Simulation summary

| crystal | space group | system | theory | remark | result | measured |
|---|---|---|---|---|---|---|
| FeSi2 | P4/mmm, #123 | -2% uniaxial strain parallel to [001] | rVV10 | - | volume per atom 13 Å³ per atom | unstrained FeSi2 (P4/mmm): volume 12.47 Å³/atom (diffraction) |
| SnGe6C | R3m, #160 | - | r²SCAN | without LO-TO splitting | highest optical phonon frequency at Γ 606 cm-1 | - |
| Mo5Ru3 | P4/mmm | - | MACE-MPA-0 (machine-learned potential) | - | C11 225.4 GPa; C12 313.7 GPa; C13 250.2 GPa; C33 356.8 GPa; C44 61.02 GPa | - |
| CsCaLaCl6 | P312, #149 | - | PBEsol | without LO-TO splitting | highest optical phonon frequency at Γ 247 cm-1 | - |
| Cd2SSe | Pmn21, #31 | - | PBEsol | - | volume per atom 26 Å³ per atom | - |
| GaAlN2 | R3m | +1.2% biaxial strain in the (0001) plane | r²SCAN | - | volume per atom 11 Å³ per atom | - |
| SnGe3O8 | C2/m, #12 | - | r²SCAN | - | volume per atom 10 Å³ per atom | - |
| Au2ZnSiS4 | Pmn21 | -3.6% biaxial strain in the (001) plane, other dimensions held | r²SCAN | - | lowest zone-center optical phonon frequency (negative if imaginary) -36.05 cm-1 | - |